Calculated properties

- Ti<sub>4</sub>Sn<sub>2</sub>CN [P-3m1, No. 164]: DFT (PBEsol) length of lattice vector a 3.132 Å, lattice parameter c 13.48 Å, ρ 6.592 g/cm³, mean distance to the closest neighbouring atom 2.309 Å
- K2NiF4-type Rb<sub>2</sub>MnF<sub>4</sub>, (001) biaxial strain, ε = +0.75%: DFT (PBEsol) highest spin magnetic moment among all atomic sites 4.490 Bohr magnetons, E<sub>strain</sub> 0.227 meV/atom, average in-plane stress (σ<sub>xx</sub> + σ<sub>yy</sub>)/2 (tensile > 0) 0.560 GPa
- niobium carbide (Nb<sub>2</sub>C) [P-3m1, No. 164], (0001) biaxial strain, ε = +0.5%: DFT (r2SCAN) D(E) averaged from about 0.2 eV below to about 0.2 eV above E<sub>F</sub> 0.339 states/eV per atom, E<sub>strain</sub> 1.119 meV/atom, average in-plane stress (σ<sub>xx</sub> + σ<sub>yy</sub>)/2 (tensile > 0) 2.519 GPa
- intermetallic SrPtZn [Ima2, No. 46], (001) biaxial strain, ε = -0.8%: DFT (PBE) length of lattice vector a 4.666 Å, lattice parameter b 7.821 Å, lattice parameter c 7.398 Å, ρ 8.563 g/cm³, mean distance to the closest neighbouring atom 2.750 Å, minimum first-shell coordination distance d<sub>min</sub> of Zn 2.560 Å
- potassium lithium tantalum oxide (KLiTa<sub>2</sub>O<sub>6</sub>) [R32, No. 155]: DFT (r2SCAN) enthalpy of formation -2.9 eV atom⁻¹
- Mo<sub>4</sub>S<sub>5</sub>Se<sub>3</sub> [P3m1, No. 156], (0001) biaxial strain, ε = +1%: GFN1-xTB (tight binding) (remark: doubtful: it relaxed to a cell whose proportions differ from the given one's by over 8%) atomic volume 19 Å3/atom
- tungsten molybdenum oxide (WMoO<sub>6</sub>) [P4mm, No. 99], under 6 GPa pressure: DFT (PBEsol) atomic volume 13 Å3/atom
- CsRb<sub>3</sub>H<sub>2</sub>Br<sub>2</sub> [I4/mmm, No. 139]: SevenNet-0 (machine-learned potential) incompressibility 23 GPa
- hafnium osmium silicide (HfOsSi) [P-62m, No. 189], uniaxial ε_[11-20] = +2.4%, ε<sub>⊥</sub> = 0: PET-OMAD-S (machine-learned potential) E<sub>strain</sub> 9.948 meV/atom, uniaxial stress (tension positive) 8.413 GPa
- InGaAl2N4 [No. 156]: PET-OMAD-S (machine-learned potential) atomic volume 12 Å3/atom
- ZrSiO<sub>4</sub> [Cmmm, No. 65]: DFT (PBE) atomic volume 11 Å3/atom [experiment: ZrSiO4 (I41/amd): volume 10.90 Å³/atom (diffraction)]
- tin copper oxide (Sn<sub>3</sub>CuO<sub>4</sub>) [P4mm, No. 99], (100) biaxial strain, ε = -1.6%: PBE+D3(BJ) D(E) averaged from about 0.2 eV below to about 0.2 eV above E<sub>F</sub> 0.216 states/eV per atom, degree of spin polarisation around E<sub>F</sub> -1.81 %, highest spin magnetic moment among all atomic sites 0.450 Bohr magnetons, E<sub>strain</sub> 3.512 meV/atom, average in-plane stress (σ<sub>xx</sub> + σ<sub>yy</sub>)/2 (tensile > 0) -1.859 GPa
- Li3Ag3I5Br [P3m1]: DFT-LDA directional harmonic mean hole mass ⟨1/m<sub>h</sub>*⟩⁻¹ 0.677 mₑ
- titanium palladium silicide (TiPdSi<sub>2</sub>) [Pmc2<sub>1</sub>, No. 26], -1.2% [001] uniaxial strain: DFT (PBEsol) atomic volume 14 Å3/atom
- lithium tantalum niobium oxide (Li<sub>2</sub>TaNbO<sub>6</sub>) [R-3, No. 148], under 3 GPa pressure: DFT (PBE) average electron effective mass 0.64 mₑ
- Mn2Sb2Fe2O9 [P21/c]: PBE+U length of lattice vector a 5.942 Å, lattice parameter b 8.677 Å, lattice parameter c 8.294 Å, angle β between the conventional lattice vectors a and c 90.10 degrees
- Ta2O5 [Pmm2], -1.6% biaxial strain in the (001) plane: SevenNet-l3i5 (machine-learned potential) (remark: doubtful) E<sub>strain</sub> 6.741 meV/atom, average in-plane stress (σ<sub>xx</sub> + σ<sub>yy</sub>)/2 (tensile > 0) -4.987 GPa
- body-centered cubic Au: DFT (PBEsol) D(E) averaged from about 0.2 eV below to about 0.2 eV above E<sub>F</sub> 0.285 states/eV per atom, mean Fermi velocity ⟨v<sub>F</sub>⟩ 13.96 10⁵ m/s, elastic stiffness c11 165.7 GPa, elastic stiffness c12 176.3 GPa, elastic stiffness c44 73.38 GPa
- Zr<sub>2</sub>CN [Fmmm, No. 69]: revTPSS D(E) averaged from about 0.4 eV below to about 0.4 eV above E<sub>F</sub> 0.230 states/eV per atom
- MgCd2Se3 [P21], +0.5% uniaxial strain along [010]: HSE03 calculated direct gap E<sub>g</sub>,dir 1.988 eV
- zirconium platinum selenide (ZrPtSe<sub>4</sub>) [P2/c, No. 13], (100) biaxial strain, ε = +1%: PET-MAD-S 1.6+D3(BJ) (machine-learned potential) E<sub>strain</sub> 1.236 meV/atom, average in-plane stress (σ<sub>xx</sub> + σ<sub>yy</sub>)/2 (tensile > 0) 0.807 GPa
- SiGe15 [P3m1], +2% biaxial strain in the (0001) plane: DFT (PBEsol) length of lattice vector a 4.084 Å, lattice parameter c 26.02 Å, ρ 4.939 g/cm³, mean distance to the closest neighbouring atom 2.466 Å, minimum first-shell coordination distance d<sub>min</sub> of Si 2.433 Å, longest Si–X distance (X = first-shell neighbor) 2.472 Å
- wurtzite MgTe [P6<sub>3</sub>mc, No. 186]: DFT (PBEsol) Voigt–Reuss–Hill shear modulus 11.14 GPa, E<sub>VRH</sub> 30.32 GPa, elastic stiffness c11 52.42 GPa, elastic stiffness c12 30.73 GPa, elastic stiffness c13 26.32 GPa
- Tl<sub>3</sub>NbS<sub>2</sub>Se<sub>2</sub> [Fmm2, No. 42], (001) biaxial strain, ε = -2.4%: PET-MAD-S 1.6 (machine-learned potential) E<sub>strain</sub> 5.372 meV/atom, average in-plane stress (σ<sub>xx</sub> + σ<sub>yy</sub>)/2 (tensile > 0) -1.223 GPa
- In<sub>2</sub>B<sub>4</sub>N<sub>3</sub>P<sub>3</sub> [Amm2, No. 38]: PET-OMAD-S+D3(BJ) (machine-learned potential) atomic volume 14 Å3/atom
- Cs<sub>2</sub>SnGeBr<sub>6</sub> [P4/m, No. 83], (100) biaxial strain, ε = +1.6%: DFT-LDA (remark: doubtful: the gap is so narrow that the bands may be inverted) average electron effective mass 0.09 mₑ
- tungsten chromium oxide (WCrO<sub>6</sub>), two-dimensional crystal, both in-plane lattice constants changed by +3%: PET-MAD-S 1.6 (machine-learned potential) E<sub>strain</sub> 12.23 meV/atom, mean normal membrane stress (tension positive) 3.522 N/m
- BiSbTe<sub>3</sub> [Immm, No. 71]: DFT-LDA D(E) averaged from about 0.2 eV below to about 0.2 eV above E<sub>F</sub> 0.675 states/eV per atom
- magnesium cadmium zinc oxide (MgCdZn<sub>2</sub>O<sub>4</sub>) [P3m1, No. 156], (0001) biaxial strain, ε = -1.5%: PBE+D3(BJ) directional harmonic mean hole mass ⟨1/m<sub>h</sub>*⟩⁻¹ 0.573 mₑ
- sodium iodide (NaI) [Fm-3m, No. 225]: DFT-LDA calculated direct gap E<sub>g</sub>,dir 3.410 eV [experiment: band gap 5.8 eV]
- titanium niobium carbide (Ti<sub>3</sub>Nb<sub>3</sub>C<sub>4</sub>) [P-3m1, No. 164], under 5 GPa pressure: DFT (PBEsol) D(E) averaged from about 0.2 eV below to about 0.2 eV above E<sub>F</sub> 0.412 states/eV per atom
- MgSn3O4 [P4mm]: DFT-LDA (remark: doubtful: it includes the strain energy of another functional's geometry) enthalpy of formation -1.6 eV atom⁻¹